First-principles data

[LDA] ordered W0.5Mo0.5SSe (#187), neutral vacancy on the sulfur sublattice, relative to the pure elements, supercell of 24 atoms (remark: doubtful: it includes the strain energy of another functional's geometry): formation energy = 3.9 eV
[PBE] Sn2Si2GeC3 (R3m): density of states N(E) averaged over approximately E_F ± 0.4 eV = 0.252 states/eV per atom
[PBEsol] rhombohedral LaAlO3 (R-3c): ρ = 6.583 g/cm^3, mean nearest-neighbour (NN) spacing = 2.016 Å, unit cell dimension a = 5.353 Å, c-axis lattice parameter = 13.05 Å, avg. distance from La to its 6 NNs = 2.578 Å [measured: density = 6.51 g/cm³ (pseudocubic perovskite, single crystal, 298 K), a = 3.792 Å (pseudocubic perovskite, single crystal, pseudocubic cell)]
[PBE0@PBE] BiSbSe2Te (#12): calculated lowest direct bandgap = 1.073 eV [measured: BiSbSe2Te (alloy, R-3m): band gap = 0.26 eV (5 K, onset of infrared transmittance)]